DFT results

Formula & Space group & System & Theory & Remark & Volume [Å³/atom] & experiment \\
\hline
Zn0.25Mn0.75V2O4 & I41/a & random alloy & r2SCAN+U & - & 11.0 & - \\
SrHf$_x$Sn$_{1-x}$O$_3$ (x = 0.375) & I4/mcm & random substitutional alloy & DFT-r2SCAN & The cell didn't keep the structure that is given, since the atoms of one kind of site moved 0.32 Å together, so its values are those of a distorted form & 13.4 & - \\
RaSb2F12 & C2 & - & r2SCAN+rVV10 & - & 15.8 & - \\
AgCuIn2S4 & I-4 & - & DFT-r2SCAN & - & 22.8 & - \\
ZrIr$_x$Mn$_{1-x}$Ge (x = 0.25) & Pnma & random substitutional alloy & DFT-r2SCAN & - & 16.9 & - \\
Cu$_{1-x}$Au$_x$ (x = 0.746) & Fm$\bar{3}$m & random substitutional alloy & DFT-r2SCAN & - & 16.2 & - \\
Ag$_x$Cu$_{1-x}$GaO$_2$ (x = 0.233) & R$\bar{3}$m & random substitutional alloy & DFT-r2SCAN & - & 11.1 & - \\
La$_4$Ti$_3$O$_{12}$ & R$\bar{3}$ & - & DFT-r2SCAN & - & 12.3 & volume = 12.33 Å³/atom (diffraction) \\
Nb$_2$CBi$_2$ & R$\bar{3}$m & - & r2SCAN+rVV10 & - & 20.8 & - \\
SrPb$_2$P$_2$ & R$\bar{3}$m & - & r2SCAN+rVV10 & - & 28.3 & - \\
Hf$_x$Sc$_{1-x}$Ge$_2$ (x = 0.25) & Cmcm & random substitutional alloy & DFT-r2SCAN & - & 18.2 & - \\
SrSnF$_4$ & P4/nmm & - & r2SCAN+rVV10 & - & 15.3 & - \\
distrontium stannate (Sr$_2$SnO$_4$) & P4$_2$/ncm & - & DFT-r2SCAN & - & 14.9 & - \\
Hg$_x$V$_{1-x}$Se (x = 0.867) & F$\bar{4}$3m & random substitutional alloy & r2SCAN+rVV10 & - & 28.4 & - \\
Cr$_3$Co & Pm$\bar{3}$n & - & DFT-r2SCAN & - & 11.7 & - \\
Cs$_3$Al$_2$Sb$_3$ & P2$_1$/m & - & r2SCAN+rVV10 & - & 37.3 & - \\
Ca2Zn2Bi3 & C2/m & - & r2SCAN+rVV10 & - & 27.6 & - \\
4H-aluminium nitride & - & - & DFT-r2SCAN & - & 10.4 & - \\
ZrTe$_{0.75}$Se$_{2.25}$ & P2$_1$/m & random substitutional alloy & r2SCAN+rVV10 & - & 25.9 & - \\
Ge$_x$Cu$_{1-x}$Se (x = 0.875) & Pnma & random substitutional alloy & r2SCAN+rVV10 & The cell didn't keep the structure that is given, since its atoms moved up to 0.9 Å from their sites, so its values are those of a distorted form & 23.4 & - \\
yttrium hypocarbide (Y$_2$C) & P$\bar{3}$m1 & - & r2SCAN+rVV10 & - & 23.2 & Y2C (R-3m): volume = 22.71 Å³/atom (diffraction) \\
CdSe0.9Te0.1 & P63mc & random alloy & r2SCAN+rVV10 & - & 29.0 & - \\
Sc$_2$SbTe & P6$_3$/mmc & - & r2SCAN+rVV10 & - & 25.2 & - \\
Pt$_x$Ni$_{1-x}$Ge (x = 0.75) & Pnma & random substitutional alloy & DFT-r2SCAN & - & 15.7 & - \\
wilkmanite (trinickel tetraselenide) & - & - & DFT-r2SCAN & - & 17.0 & volume = 16.79 Å³/atom (diffraction) \\
La$_x$Y$_{1-x}$ScO$_3$ (x = 0.625) & Pnma & random substitutional alloy & DFT-r2SCAN & - & 12.9 & - \\
Al$_x$Ga$_{1-x}$N (x = 0.367) & P6$_3$mc & random substitutional alloy & DFT-r2SCAN & - & 11.0 & - \\
Mn0.5Y0.5CoGe & Pnma & random alloy & DFT-r2SCAN & - & 15.6 & - \\
La0.75Mg0.25CoGe & P4/nmm & random alloy & DFT-r2SCAN & - & 19.9 & - \\
Ba$_5$Nb$_{3.5}$Ta$_{0.5}$O$_{15}$ & P$\bar{3}$m1 & random substitutional alloy & DFT-r2SCAN & - & 14.4 & - \\
n = 2 Ruddlesden–Popper Sr$_3$Ti$_2$O$_7$ & - & - & DFT-r2SCAN & - & 12.9 & volume = 12.92 Å³/atom (diffraction) \\
GaTe$_{1-x}$Se$_x$ (x = 0.364) & P6$_3$/mmc & random substitutional alloy & r2SCAN+rVV10 & - & 28.5 & - \\